{"compound": "ordered Sn0.25Si0.75", "space_group": "P-4m2", "system": "Ga-on-Sn substitution, substituted fraction x = 1/8", "method": "LDA", "remark": "doubtful: it includes the strain energy of another functional's geometry", "substitution energy [eV]": 0.0}
{"compound": "nickel monosilicide", "space_group": "Pmmn", "system": "(010) slab, film thickness 11.5 Å", "method": "r2SCAN", "calculated band gap [eV]": 0.0, "experiment": "bulk NiSi (Pnma): band gap = 0 eV (a metal, no gap)"}
{"compound": "Sr2HfTiO6", "space_group": "I4/m", "system": "In substituting for Ti, 1 in 4", "method": "PBEsol", "remark": "doubtful", "net spin moment of the cell [μB]": 0.948}
{"compound": "PdNiSi2", "space_group": "Pmn21", "system": "(100) surface, 5.1 Å film", "method": "r2SCAN", "surface energy [J/m2]": 1.6}
{"compound": "WNbS3Te", "space_group": "P3m1", "system": "Fe-on-Nb substitution, substituted fraction x = 1/4", "method": "r²SCAN+rVV10", "remark": "doubtful", "density of states within about 0.4 eV of the Fermi level [states/eV per atom]": 0.230}
{"compound": "PbGeSi4", "space_group": "P3m1", "system": "(11-20) slab, film thickness 4.1 Å", "method": "PBE", "density of states within about 0.2 eV of the Fermi level [states/eV per atom]": 0.531}
{"compound": "Hf2TaNbB8", "space_group": "Pmmm", "method": "SevenNet-0 (machine-learned potential)", "shear modulus (Hill average) [GPa]": 68.20, "Young's modulus (Hill average) [GPa]": 188.2, "highest zone-centre vibration of the computed cell [cm⁻¹]": 660.9}
{"compound": "rock-salt ScN", "space_group": "Fm-3m", "system": "(110) surface, 4.7 Å film", "method": "PBEsol", "work function [eV]": 3.3}
{"compound": "ordered W0.5Mo0.5N", "space_group": "P3m1", "system": "(11-20) slab, film thickness 8.7 Å", "method": "PBEsol", "surface energy [J/m2]": 1.5}
{"compound": "InGa3P4", "space_group": "P3m1", "method": "HSE06@PBE", "calculated band gap [eV]": 1.5}
{"compound": "potassium hexafluorotitanate(IV)", "space_group": "P-3m1", "system": "neutral F vacancy, vs. pure elements, 27 atoms/cell", "method": "SevenNet-l3i5 (machine-learned potential)", "defect formation energy [eV]": 4.4}
{"compound": "CaF2-type nickel disilicide", "system": "In-on-Si substitution, substituted fraction x = 1/16", "method": "PBEsol", "density of states within about 0.4 eV of the Fermi level [states/eV per atom]": 0.289}
{"compound": "KO3Cl phase II", "system": "(11-20) slab, film thickness 8.6 Å", "method": "PBE", "electron affinity [eV]": 1.1}
{"compound": "InAlPAs", "space_group": "R3m", "system": "(11-20) slab, film thickness 6.1 Å", "method": "WC", "ionization energy [eV]": 5.3}
{"compound": "W2V2S5Te3", "space_group": "Cm", "method": "PBE+D3(BJ)", "lattice constant a [Å]": 25.01, "lattice constant b [Å]": 3.289, "lattice constant c [Å]": 5.685}
{"compound": "InAlS3", "space_group": "R3c", "system": "neutral Al vacancy, 30-site supercell", "method": "r2SCAN", "mean outward shift of the defect site's first shell of neighbours [Å]": 0.090, "largest shift of a host atom [Å]": 0.238}
{"compound": "ordered Ge1.5Si1.5N4", "space_group": "C2", "system": "Nb-on-Ge substitution (site 1 of 2), substituted fraction x = 1/6", "method": "r2SCAN", "lattice constant a [Å]": 9.413, "lattice constant b [Å]": 6.699, "lattice constant c [Å]": 6.611, "mean distance from the doped site to its 4 nearest neighbours [Å]": 1.998, "change in volume per atom [%]": 2.601}
{"compound": "β-trisilicon tetranitride", "system": "neutral Si vacancy, Si-rich environment, 28 atoms per supercell", "method": "PBE", "defect formation energy [eV]": 11.3}
{"compound": "Mg2SnSiN4", "space_group": "I-4", "system": "with +3% equibiaxial strain applied parallel to (001)", "method": "PBEsol", "lattice constant a [Å]": 4.852, "lattice constant c [Å]": 8.400}
{"compound": "ordered InP0.5As0.5", "space_group": "P-4m2", "system": "neutral In vacancy, 32-site supercell", "method": "SCAN", "remark": "doubtful", "net spin moment of the cell [μB]": 0.465, "largest spin moment on one atom [μB]": 0.022}
{"compound": "Ru3Ag", "space_group": "P4/mmm", "method": "PBEsol", "lowest optical phonon at the zone centre (negative if imaginary) [cm⁻¹]": 113.6}
{"compound": "Co5Cu", "space_group": "P-62m", "method": "EAM (force field)", "bulk modulus [GPa]": 178}
{"compound": "iron monoantimonide", "space_group": "P63/mmc", "system": "(11-20) slab, film thickness 4.0 Å", "method": "PBEsol", "remark": "doubtful: it includes the strain energy of another functional's geometry", "surface energy [J/m2]": 1.2}
{"compound": "ordered Si0.5Ge0.25Sn0.25", "space_group": "R3m", "system": "(11-20) slab, 4.1 Å layer with hydrogen surface passivation", "method": "LDA", "electron affinity [eV]": 3.1}